DFT results

With r2SCAN meta-GGA, we obtain for NbScSr2O6 (R-3) (remark: without LO-TO splitting) a top optical phonon of 821 cm-1.
Calculations on Ga3BP4 (R3m) with GFN1-xTB (tight binding) (remark: without LO-TO splitting) yield a top optical phonon of 645 cm-1.
Calculations on half-Heusler lithium zinc arsenide (F-43m) (at 6 GPa) with DFT (PBEsol) (remark: without LO-TO splitting) yield a top optical phonon of 374 cm-1.
With EAM (force field), we obtain for Au5Ta (C2/m) (remark: doubtful: it relaxed to a cell whose proportions differ from the given one's by over 8%; without LO-TO splitting) a top optical phonon of 126 cm-1.
With DFT (PBEsol), we obtain for PbB2SnO6 (R-3) (+1% uniaxial strain along [0001]) (remark: without LO-TO splitting) a top optical phonon of 1215 cm-1.
With r2SCAN meta-GGA, we obtain for GaAlPAs (R3m) (-1% uniaxial strain along [0001]) (remark: without LO-TO splitting) a top optical phonon of 437 cm-1.
Calculations on BVO (I4_1/a) (on the lattice of YVO4) with HSE06 hybrid DFT (remark: without LO-TO splitting) yield a top optical phonon of 890 cm-1. Experimentally, unstrained BiVO4 (monoclinic scheelite (clinobisvanite), C2/c) has a highest zone-centre phonon of 826 cm⁻¹ (powder, Raman spectroscopy).
With r2SCAN meta-GGA, we obtain for SnIn2TeO8 (Cmmm) (at 2 GPa) (remark: without LO-TO splitting) a top optical phonon of 772 cm-1.
With HSE06 hybrid DFT, we obtain for Mn2GaB6 (R-3m) (on the lattice of Al2GaB6) (remark: without LO-TO splitting) a top optical phonon of 907 cm-1.
With PET-OMAD-S (machine-learned potential), we obtain for InAl2P3 (Pmn21) (remark: without LO-TO splitting) a top optical phonon of 441 cm-1.
With r2SCAN meta-GGA, we obtain for Au2Ti (I4/mmm) (remark: without LO-TO splitting) a top optical phonon of 220 cm-1.
With MACE-MPA-0 (machine-learned potential), we obtain for SnGe2SiS8 (P-4) (remark: without LO-TO splitting) a top optical phonon of 465 cm-1.